Task: estimate the r²SCAN result for cubic intermetallic UMn [Fd3̄m].
Answer: net moment 0.49 μB/atom

Task: estimate the r²SCAN result for tau-Ni₂₁Sc₂B₆.
Answer: net moment 0.04 μB/atom

Task: estimate the r2SCAN+rVV10 result for NbIrTe4 [P2/m].
Answer: net moment 0.00 μB/atom

Task: estimate the r²SCAN result for cubic dysprosium cadmium sulfide (Dy₂CdS₄) [Fd3̄m] (remark: 4f moments left out).
Answer: net moment 0.00 μB/atom

Task: estimate the r2SCAN+U+rVV10 result for monoclinic calcium nickel tungsten oxide (Ca₂NiWO₆) [P2₁/c].
Answer: net moment 0.00 μB/atom

Q: What does r2SCAN+rVV10 give for tetragonal In₂CdSiAs₄ [I4̄2m]?
A: The net moment is 0.00 μB/atom.

Q: What does r2SCAN+rVV10 give for orthorhombic intermetallic EuCuGa₂ [Cmcm]?
A: The net moment is 0.00 μB/atom.

Q: What does r²SCAN give for anti-CdCl2-type diyttrium carbide?
A: The net moment is 0.10 μB/atom.

Task: estimate the HSE result for trigonal bismuth manganese oxide (BiMn₂O₆) [P3̄1m].
Answer: net moment 0.00 μB/atom

Task: estimate the r²SCAN result for orthorhombic sodium platinum silicide (NaPt₃Si₂) [Imma].
Answer: net moment 0.00 μB/atom

Q: What does r²SCAN give for tetragonal intermetallic Tl₂PbBi [P4mm]?
A: The net moment is 0.00 μB/atom.

Task: estimate the r2SCAN+U result for monoclinic calcium cobalt molybdenum oxide (Ca₂CoMoO₆) [C2/m].
Answer: net moment 0.00 μB/atom

Task: estimate the rev-vdW-DF2 result for rhombohedral ScSbSe₃ [R3m].
Answer: net moment 0.00 μB/atom

Task: estimate the r²SCAN result for GdBrF2 [P21/m] (remark: the magnetic order is undecided).
Answer: net moment 1.75 μB/atom

Task: estimate the r2SCAN+rVV10 result for tetragonal copper mercury gallium telluride (Cu₃Hg₂Ga₃Te₈) [P4̄].
Answer: net moment 0.00 μB/atom

Task: estimate the r2SCAN+rVV10 result for Y3CoO6 [R-3].
Answer: net moment 0.00 μB/atom

Task: estimate the r2SCAN+rVV10 result for MgSn(BO3)2 [R-3].
Answer: net moment 0.00 μB/atom

Q: What does r2SCAN+rVV10 give for 6H-FeBaO₃ (remark: the magnetic order is undecided)?
A: The net moment is 0.67 μB/atom.
As measured, FeBaO3 (cubic perovskite, Pm-3m) has a saturation moment per atom of 0.7 μB (powder, in a saturating field, magnetisation).

Task: estimate the r²SCAN result for tetragonal intermetallic TiPt₇ [I4/mmm].
Answer: net moment 0.00 μB/atom

Q: What does r2SCANh give for orthorhombic ScAsTe [Pnma]?
A: The net moment is 0.00 μB/atom.

Q: What does r2SCAN+U give for cubic yttrium vanadium oxide (Y₃VO₆) [Ia3̄] (remark: the magnetic order is undecided)?
A: The net moment is 0.20 μB/atom.

Task: estimate the r2SCANh result for Cu2CoB2O6 [P21/c] (remark: the magnetic order is undecided).
Answer: net moment 0.00 μB/atom

Q: What does r²SCAN give for Ta2NbC3 [P63/mmc]?
A: The net moment is 0.00 μB/atom.

Q: What does r2SCAN+rVV10 give for orthorhombic La₄As₃S [Cmmm]?
A: The net moment is 0.00 μB/atom.